Computed values

When lanthanum cobaltite (Pnma) is calculated with HISS, the calculated band gap E$_{g}$ is 3.6 eV. Experiment gives LaCoO3 (R-3c) a band gap of 0.3 eV.
We ran v2-sregTM on a (001)-oriented θ-CuGa$_{2}$ surface (P4/mmm) (t$_{film}$ = 11.5 Å) and found that its WF is 4.8 eV.
When CuRh$_{2}$O$_{4}$ (copper rhodium oxide) (Fd$\bar{3}$m) is calculated with r2SCAN, the average DOS within approximately ±0.4 eV of the Fermi level is 0.683 states/eV per atom, the spin polarization near the Fermi level is -46.07 % and the largest atomic spin magnetic moment is 0.370 μ_B. When CuRh2O4 (tetragonally distorted spinel, I41/amd) is measured, the ordered moment is 0.56 μB (powder, for Cu, 4 K, neutron scattering).
We ran MACE-MPA-0 (machine-learned potential) on the neutral point defect V$_{Ge}$ in YbMn$_{2}$Ge$_{2}$ (ytterbium manganese germanide) (I4/mmm) (25-atom supercell, referenced to the pure elements) and found that its formation energy E$_{f}$ is 2.4 eV.
When LaY$_{3}$Ag$_{4}$O$_{4}$ (lanthanum yttrium silver oxide) (I4mm) is calculated with SevenNet-l3i5 (machine-learned potential), the formation enthalpy is -1.9 eV/atom.
When the neutral point defect V$_{C}$ (site 1 of 5) in Nb$_{2}$Si$_{3}$C$_{5}$ (P3m1) (40-atom host supercell) is calculated with HSEsol, the average DOS within approximately ±0.4 eV of the Fermi level is 0.242 states/eV per atom.
When a (010)-oriented Zr$_{5}$C$_{4}$N surface (Immm) (t$_{film}$ = 9.3 Å) is calculated with r²SCAN+D3(BJ)-ATM, the calculated band gap E$_{g}$ is 0.0 eV.
When a sheet of CdHgAsBr (Pmma) (thickness 1 layer) is calculated with rVV10, the cleavage energy is 0.4 J m⁻².
We ran HSE06 on a (100) film of intermetallic SrAu$_{4}$ZnIn (about 7 Å thick, with silver in place of the outermost gold) and found that its WF is 3.9 eV.
We ran r2SCAN on the neutral v_Al defect (site 5 of 6) in tetragonal Ru-Ir-Ni-Al compound Ru4IrNiAl6 (P4mm) (48-atom cell) and found that its mean radial displacement of the defect's first coordination shell (positive outward) is -0.034 angstrom and its maximum displacement of a host atom from its unrelaxed position is 0.097 angstrom.
We ran HSE03 on a sheet of InGa$_{2}$Te$_{3}$ (indium gallium telluride) and found that its ionization potential is 5.3 eV.
We ran N12 on a sheet of PbSnSe$_{2}$ (lead tin selenide) (R3m) (thickness 1 layer) (remark: doubtful) and found that its conduction band minimum below the vacuum level is 4.7 eV.
We ran PBEsol on the point defect Ti$_{Sb}$ in Na$_{2}$ScSbTe$_{4}$ (P2/m) (substituted fraction x = 1/4) and found that its net magnetic moment of the simulation cell (spin only) is 1 μ_B and its largest atomic spin magnetic moment is 0.832 μ_B.
When F substituting for O (site 3 of 4) in PdCuP2O7 (C2) (1 in 21) is calculated with PBEsol (remark: not the ground state; doubtful), the net magnetic moment of the simulation cell (spin only) is 2 μ_B.
We ran HSE06 on a (001)-oriented intermetallic Au$_{5}$Zn$_{2}$ surface (C2/c) (t$_{film}$ = 3.7 Å) and found that its average DOS within approximately ±0.2 eV of the Fermi level is 0.228 states/eV per atom.
We ran HSE06 on the (110) surface plane of Au$_{3}$Cu$_{2}$Ge (gold copper germanide) (P4/mmm) (t$_{film}$ = 4.4 Å) (remark: doubtful: it includes the strain energy of another functional's geometry) and found that its surface formation energy is 0.8 J m⁻².
When a (010) film of intermetallic FePd$_{5}$ (about 11 Å thick, with platinum in place of the outermost palladium) is calculated with HSE03, the calculated band gap E$_{g}$ is 0.0 eV.
When the neutral point defect V$_{Si}$ (site 3 of 11) in Ge$_{4}$Si$_{11}$C (Pm) (32-atom host supercell) is calculated with r2SCAN, the average DOS within approximately ±0.4 eV of the Fermi level is 0.086 states/eV per atom.
When the neutral point defect In$_{As}$ in In$_{3}$As$_{2}$Sb (P$\bar{3}$m1) (24-atom host supercell) is calculated with PBEsol, the average DOS within approximately ±0.4 eV of the Fermi level is 0.470 states/eV per atom.
We ran PBEsol on intermetallic Nb$_{2}$ZrCr (Cmmm) and found that its Debye temperature Θ$_{D}$ from the average sound velocity is 230.1 K.
When Ca2Y4AlGaO2 (I4/mmm) is calculated with optB88-vdW, the average DOS within approximately ±0.4 eV of the Fermi level is 0.437 states/eV per atom.
We ran SevenNet-l3i5 (machine-learned potential) on Pt8Sn (I4/mmm) and found that its Hill-averaged shear modulus G$_{H}$ is 43.63 GPa, its E$_{VRH}$ is 122.8 GPa, its stiffness matrix element C11 is 298.3 GPa, its stiffness matrix element C12 is 165.6 GPa, its stiffness matrix element C13 is 201.1 GPa and its stiffness matrix element C33 is 256.2 GPa.
When a (001) film of intermetallic SrPd$_{4}$Bi$_{2}$ (film thickness ~11 Å, plane indexed on the ordered lattice) is calculated with r2SCAN, the WF is 3.9 eV.
When the (100) surface plane of MgCdZn$_{2}$O$_{4}$ (magnesium cadmium zinc oxide) (I$\bar{4}$m2) (t$_{film}$ = 6.6 Å) is calculated with HSEsol (remark: doubtful: it includes the strain energy of another functional's geometry), the surface formation energy is 0.7 J m⁻².
We ran r2SCAN on intermetallic Ti$_{4}$CoZn$_{3}$ (P4/mmm) and found that its B$_{0}$ is 138 GPa.
We ran HSE12 on the (010) surface of Cd2HgTe3 (Imm2) (13.8 Å film) and found that its calculated E$_{g}$^dir is 1.773 eV.
We ran BLYP on TiIrGa5 (P4/mmm) and found that its formation enthalpy is -0.3 eV/atom.
When a (010)-oriented CdZn$_{2}$STe$_{2}$ surface (Imm2) (t$_{film}$ = 12.8 Å) is calculated with HSE06, the calculated E$_{g}$^dir is 1.877 eV.
We ran SevenNet-l3i5+D3(BJ) (machine-learned potential) on CdHg$_{4}$Te$_{5}$ (cadmium mercury telluride) (Imm2) (remark: without LO-TO splitting) and found that its highest phonon wavenumber at q = 0 (without LO–TO splitting) is 146 cm-1. Experiment gives Hg0.8Cd0.2Te (alloy, F-43m) a highest zone-centre phonon of 152 cm⁻¹ (film, 300 K, far-infrared reflectivity).
We ran rev-vdW-DF2 on the (0001) surface of V (Im-3m) (10.6 Å film) and found that its average DOS within approximately ±0.2 eV of the Fermi level is 1.561 states/eV per atom.
We ran TASK on the (001) surface of LaGaSe2 (Cmcm) (8.4 Å film) (remark: doubtful: the gap is so narrow that the bands may be crossed or inverted) and found that its calculated E$_{g}$^dir is 0.087 eV.
When intermetallic Pt$_{3}$Zn$_{2}$ (R$\bar{3}$m) is calculated with BEEF-vdW, the calculated band gap E$_{g}$ is 0.0 eV.